1. trigonal CdBrI in P3m1, 2D form, 1 layer thick: PBE+D3(BJ) (remark: doubtful) IP 6.46 eV
2. CdZnSe2 in R3m, (11-20) surface, 4.2 Å film: rSCAN IP 6.14 eV
3. monoclinic ordered InSe0.5S0.5 in Pm, 2D form, 2-layer slab: DFT (LDA) IP 5.89 eV
4. trigonal ordered Mg0.5Hg0.5Se in P3m1, (11-20) surface plane, 6.4-Å-thick slab: DFT (LDA) IP 5.93 eV
5. zinc-blende ZnS in F-43m, (110) surface, 11.4 Å film: PBE0@PBE IP 7.27 eV; vs expt.: ionisation energy = 7.5 eV ((110) face, photoemission)
6. ordered Ga0.5Al0.5N, thin (11-20)-oriented layer, approximately 8 Å thick, with Sc on the outermost Ga sites: DFT-PBEsol IP 4.39 eV
7. trigonal scandium indium gallium oxide (ScInGa2O6) in P-3m1, (10-10) surface plane, 11.5-Å-thick slab: DFT-PBEsol IP 6.42 eV
8. half-Heusler NbRuSb, (110) surface plane, 4.4-Å-thick slab: DFT (r2SCAN) IP 4.14 eV
9. trigonal SnGe2Se2Te in P3m1, (11-20) surface plane, 8.3-Å-thick slab: optB88-vdW IP 5.10 eV
10. CuPt-ordered In0.5Ga0.5As, (11-20) surface plane, 8.4-Å-thick slab: DFT (LDA) IP 5.12 eV
11. InGaS3 in R3c, (11-20) surface, 6.4 Å film: r2SCAN+D3(BJ) IP 6.52 eV
12. trigonal ordered Sc0.5Al0.5N in P3m1, (11-20) surface plane, 6.7-Å-thick slab: DFT-PBE IP 4.37 eV
13. tetragonal SrC2 in I4/mmm, (110) surface, 14.6 Å film: DFT-PBE IP 4.62 eV
14. rhombohedral GeSb2Se2Te2 in R3m, 2D form, 2-layer slab: rev-vdW-DF2 (remark: doubtful) IP 5.77 eV
15. w-indium mononitride, (10-10) surface plane, 9.3-Å-thick slab: rSCAN IP 5.38 eV
16. alpha-quartz silicon(IV) oxide, (0001) surface plane, 11.0-Å-thick slab: PBE+D3 IP 8.38 eV; vs expt.: SiO2 (amorphous): ionisation energy = 9.4 eV